ordered CdTe0.25S0.75 (R3m, no. 160), neutral cadmium vacancy, Cd-rich by r2SCAN+rVV10 → defect formation energy 1.36 eV
scheelite-type BaMoO4 by G0W0 from r2SCAN → calculated band gap by G0W0 6.61 eV; vs measured: optical gap = 4.47 eV (scheelite, powder, ball-milled 30 min at 850 rpm, crystallite size 27 nm, UV-Vis absorption)
ordered InAs0.75P0.25 (P-43m, no. 215) by DFT-r2SCAN → density 5.34 g/cm³, energy above competing phases 4 meV/atom, cohesive energy 3.08 eV/atom
B6CaHfO18Sr6 (R-3, no. 148) by DFT-r2SCAN → energy of formation -3.14 eV/atom
cinnabar (HgS) (P3221), As on S's site by r2SCAN+rVV10, against HSE06's band edges → defect's donor level, below the conduction-band bottom 1.47 eV, defect's acceptor level, above the valence-band top 0.94 eV, defect's deepest level, from the nearer band edge 0.94 eV, peak of the defect's emission 0.92 eV, defect's classical barrier to capture 0.61 eV
DyNdTe2 (R3m, no. 160) by r2SCAN+rVV10 → energy of formation -1.64 eV/atom
O3SrV (P4/mbm, no. 127) by r2SCAN+U → net moment 0.00 μB/atom
Ca3NTl (Pm-3m, no. 221) by r2SCAN+rVV10 → net moment 0.00 μB/atom
AgAl3As2Se2 (P-4m2, no. 115), (001) surface by the study of adsorption in HSE06+D4 (starting from r2SCAN+rVV10's structures) → adsorption energy of S by HSE06+D4 0.82 eV
Mn3Sn (Pm-3m), (100) surface by DFT-r2SCAN → surface energy 1.30 J/m2
TeZn (P6_422, no. 181) by DD-RSH-CAM with spin-orbit coupling → calculated band gap 1.48 eV; vs measured: TeZn (F-43m): band gap = 2.39 eV (2 K)
H4Ni3O5 (P-3m1, no. 164), (0001) surface by r2SCAN+U+rVV10 → surface energy 0.33 J/m2